First-principles data

compound	symmetry	system	measured	functional	result
rhombohedral MoB2	R-3m, #166	(01-15) surface	-	DFT-PBEsol	vacuum work function 4.5 eV
monoclinic Tl2Zn3Se4	P2/c, #13	-	-	hybrid DFT (HSE06)	theoretical bandgap energy 1.9 eV
HfTaGeAs3	Pmm2	-	-	DFT-PBEsol	G-modulus 68 GPa; elastic modulus 175 GPa
rhombohedral LuInS2	R-3m, #166	-	-	hybrid DFT (HSE06)	theoretical lowest direct bandgap 2.60 eV
orthorhombic Ba7Ru2O12	P2_12_12, #18	-	-	hybrid DFT (HSE06)	theoretical bandgap energy 2.8 eV
cubic La3In2Ga3O12	Ia-3d, #230	-	-	hybrid DFT (HSE06)	theoretical bandgap energy 4.6 eV
rucklidgeite (PbBi2Te4)	-	-	band gap 0.23 eV (an indirect gap, at 17 K, by angle-resolved photoemission, on a single crystal)	hybrid DFT (HSE06)	theoretical bandgap energy 0.9 eV
tetragonal Mo2O	I4_1/amd, #141	(105) surface	-	DFT (r2SCAN)	vacuum work function 3.8 eV
Ni5Si2B	I4/mcm	-	-	DFT (r2SCAN)	V/N 10 Å3/atom
InGaTe3Se2	Cm	temperature: 300	-	r2SCAN+rVV10	maximum directional lattice thermal conductivity at 300 K from the Boltzmann transport equation with r2SCAN 4.08 W m⁻¹ K⁻¹; direction-averaged phonon thermal conductivity of the isotopically pure crystal at 300 K from the Boltzmann transport equation with r2SCAN 2.01 W m⁻¹ K⁻¹; relative weight of four-phonon processes in the scattering of heat-conducting phonons at 300 K (r2SCAN Boltzmann transport) 12.2 %; phonon mean free path at 50% cumulative lattice thermal conductivity at 300 K (BTE, r2SCAN) 17.6 nm; lattice thermal conductivity along the a axis at 300 K from the Boltzmann transport equation with r2SCAN 0.90 W m⁻¹ K⁻¹; κL along b at 300 K (r2SCAN, phonon BTE) 4.08 W m⁻¹ K⁻¹
tetragonal Hg2In3	I4/mmm, #139	-	-	DFT (r2SCAN)	bandwidth of hyperbolic dispersion 0.00 eV; CIELAB chroma C*ab 1; lightness in CIE L*a*b* colour space 93; redness (a*) 0.00; b* component in CIE L*a*b* color space 0.0; smallest principal value of ħω_p 8.68 eV
orthorhombic BaBiO2I	Pnma, #62	-	BaBiO2I (Cmcm): volume 24.69 Å³/atom (diffraction)	HSE06+D3	V/N 24 Å3/atom